Computed values

* B20 RuSi, substitutional Pd on the Si site, 12.5% Pd doping: r2SCAN lattice constant a 4.727 Å, mean distance from the doped site to its 13 nearest neighbours 2.724 Å, change in volume per atom 1.424 %
* CaZn$_{4}$Al$_{2}$ [I4/mmm, tetragonal], substitutional Ga on the Al site, substitution level 1/8: r2SCAN lattice constant a 6.809 Å, lattice constant c 5.156 Å, mean distance from the doped site to its 10 nearest neighbours 2.766 Å, change in volume per atom 0.330 %
* LiFePO$_{4}$ [Cmcm, orthorhombic], substitutional Cu on the Fe site, substitution level 1/4: r2SCAN lattice constant a 5.584 Å, lattice constant b 8.190 Å, lattice constant c 6.108 Å, mean distance from the doped site to its 6 nearest neighbours 2.172 Å, change in volume per atom -0.936 %
* HfNb$_{6}$MoN$_{8}$ [Pmm2, orthorhombic], substitutional vanadium on the Nb site (site 3 of 6), substitution level 1/12: r2SCAN lattice constant a 2.962 Å, lattice constant b 5.558 Å, lattice constant c 10.26 Å, mean distance from the doped site to its 6 nearest neighbours 2.158 Å, change in volume per atom -1.179 %
* TiPt$_{3}$, thin (100)-oriented layer, slab thickness of about 8 Å: PBEsol lattice constant a 3.878 Å, lattice constant b 7.904 Å, mean distance to the nearest neighbour 2.636 Å, height between the outermost atoms 5.850 Å
* SrMnPdAs2 [I-4m2]: PBEsol lattice constant a 4.165 Å, lattice constant c 11.25 Å, density 6.788 g/cm³, mean distance to the nearest neighbour 2.647 Å, shortest distance between two atoms 2.488 Å
* Cr$_{31}$Sb [I$\bar{4}$m2, tetragonal]: r2SCAN lattice constant a 9.055 Å, lattice constant c 9.144 Å
* ScRh$_{2}$Ni [P4/mmm, tetragonal], substitutional Fe on the Rh site, substitution level 1/16: r2SCAN lattice constant a 3.893 Å, lattice constant c 3.706 Å, mean distance from the doped site to its 12 nearest neighbours 2.699 Å, change in volume per atom 0.161 %
* ordered GaTe$_{0.375}$S$_{0.625}$ [P1, triclinic], substitutional P on the S site (site 4 of 5), substitution level 1/10: rVV10 lattice constant a 3.848 Å, lattice constant b 6.649 Å, lattice constant c 16.54 Å, mean distance from the doped site to its 3 nearest neighbours 2.385 Å, change in volume per atom -1.053 %
* HfPtSi [Pnma], As substituting for Si, 1 in 8: r2SCAN lattice constant a 6.576 Å, lattice constant b 3.901 Å, lattice constant c 7.548 Å, mean distance from the doped site to its 9 nearest neighbours 2.707 Å, change in volume per atom 0.848 %
* InNbO$_{4}$ [P2/c, monoclinic], substitutional Sb on the In site, substitution level 1/4: r2SCAN lattice constant a 4.928 Å, lattice constant b 5.773 Å, lattice constant c 5.198 Å, mean distance from the doped site to its 6 nearest neighbours 2.240 Å, change in volume per atom 1.852 %
* ScNbCo$_{4}$ [F$\bar{4}$3m, cubic]: r2SCAN lattice constant a 6.718 Å
* SrLa5Ag6 [Cmmm]: r2SCAN lattice constant a 5.405 Å, lattice constant b 16.26 Å, lattice constant c 7.646 Å, density 7.065 g/cm³, mean distance to the nearest neighbour 3.268 Å, shortest distance between two atoms 3.248 Å
* WCr$_{2}$BiO$_{8}$ [Cmmm, orthorhombic]: PBEsol lattice constant a 6.511 Å, lattice constant b 6.626 Å, lattice constant c 6.314 Å
* LaSO [Cmce, orthorhombic]: PBEsol lattice constant a 13.15 Å, lattice constant b 5.868 Å, lattice constant c 5.863 Å; vs expt.: a = 13.215, b = 5.943, c = 5.938 Å (diffraction, on the paper's own axes)
* Au$_{2}$GaSn$_{2}$ [Cmc2$_{1}$, orthorhombic], substitutional In on the Ga site, substitution level 1/6: r2SCAN lattice constant a 4.325 Å, lattice constant b 13.10 Å, lattice constant c 8.606 Å, mean distance from the doped site to its 5 nearest neighbours 2.788 Å, change in volume per atom 1.336 %
* B$_{7}$N$_{4}$P$_{3}$ [Imm2, orthorhombic], substitutional C on the N site (site 3 of 4), 25% C doping: r2SCAN lattice constant a 2.806 Å, lattice constant b 2.858 Å, lattice constant c 28.91 Å, mean distance from the doped site to its 4 nearest neighbours 1.644 Å, change in volume per atom 0.948 %
* PtAg$_{2}$ [P2/m, monoclinic]: r2SCAN lattice constant a 7.022 Å, lattice constant b 2.825 Å, lattice constant c 9.965 Å, density 13.81 g/cm³, mean distance to the nearest neighbour 2.800 Å, β of the conventional cell 91.01 °
* Zn$_{3}$V$_{2}$O$_{8}$ [Cmce, orthorhombic], substitutional Ag on the vanadium site, substitution level 1/4: r2SCAN lattice constant a 6.072 Å, lattice constant b 11.74 Å, lattice constant c 8.350 Å, mean distance from the doped site to its 4 nearest neighbours 2.052 Å, change in volume per atom 3.357 %
* Ru$_{2}$Co$_{5}$, thin (0001)-oriented layer, parent-cubic {111} orientation, with a thickness of about 14 Å: PBEsol lattice constant a 2.555 Å, mean distance to the nearest neighbour 2.463 Å, height between the outermost atoms 11.86 Å
* Mn$_{2}$AlSi [P4/mmm, tetragonal]: r2SCAN lattice constant a 2.919 Å, lattice constant c 5.467 Å
* Ir$_{8}$Rh, thin (100)-oriented layer, parent-cubic {110} orientation, with a thickness of about 8 Å: PBEsol lattice constant a 3.826 Å, lattice constant b 8.111 Å, mean distance to the nearest neighbour 2.593 Å, height between the outermost atoms 6.505 Å
* MgSc2GeO6 [R3], Sb substituting for Ge, 14.3% Sb: HSE06 lattice constant a 5.194 Å, lattice constant c 13.81 Å, mean distance from the doped site to its 6 nearest neighbours 2.099 Å, change in volume per atom 1.733 %
* PbTe, (11-20) film, about 11 Å thick: PBEsol lattice constant a 7.741 Å, lattice constant b 7.846 Å, mean distance to the nearest neighbour 3.137 Å, height between the outermost atoms 8.800 Å